compound	symmetry	system	method	remark	result	lab value
stannite Cu2HgSnTe4	-	Cr incorporated on the Sn sublattice, 1 in every 4 substituted	HISS	doubtful: the moment doesn't fit the electron count, so bands are partly filled on this k-mesh	calculated E_LUMO − E_HOMO 0.000 eV; cell spin magnetic moment 2.25 μ_B; max. atomic spin moment m_s 3.620 μ_B	-
NaCu2H2Se2O10	No. 12	-	HSE06	-	calculated E_LUMO − E_HOMO 0.036 eV; max. atomic spin moment m_s 0.491 μ_B	-
CdHg4Se3Te2	No. 5	Cl incorporated on the Se sublattice (site 1 of 3), 1 in every 9 substituted	HSE06	-	calculated E_LUMO − E_HOMO 0.000 eV	-
Cd3Hg3S4Te2	No. 156	Bi incorporated on the Te sublattice (site 1 of 2), 1 in every 6 substituted	HSE06	-	calculated E_LUMO − E_HOMO 0.000 eV	-
Zr2TiSn2Se10	No. 156	-	LDA	-	calculated E_LUMO − E_HOMO 0.020 eV	-
Cd7Se3Te4	R3m	S substituting for Te (site 1 of 4), 1 in 12	PBEsol	-	calculated E_LUMO − E_HOMO 0.143 eV	-
Rb2MnF5	No. 123	-	HISS	-	calculated E_LUMO − E_HOMO 5.454 eV; max. atomic spin moment m_s 3.468 μ_B	ordered moment = 3.3 μB (for Mn, neutron powder diffraction)
CaO2	C2/c	Y substituting for Ca, 12.5% Y	DD-r²SCANH	doubtful: the k-mesh, or the interpolation on it, may be too coarse	calculated E_LUMO − E_HOMO 1.150 eV	-